Calculated properties

r2SCAN meta-GGA run on spinel Ge₂SiN₄ finished: cell volume per atom = 9 Å3/atom
HSE06 hybrid DFT run on trinickel tellurate [R3] finished: cell volume per atom = 10 Å3/atom [experimental value: volume 10.37 Å³/atom (292 K, diffraction)]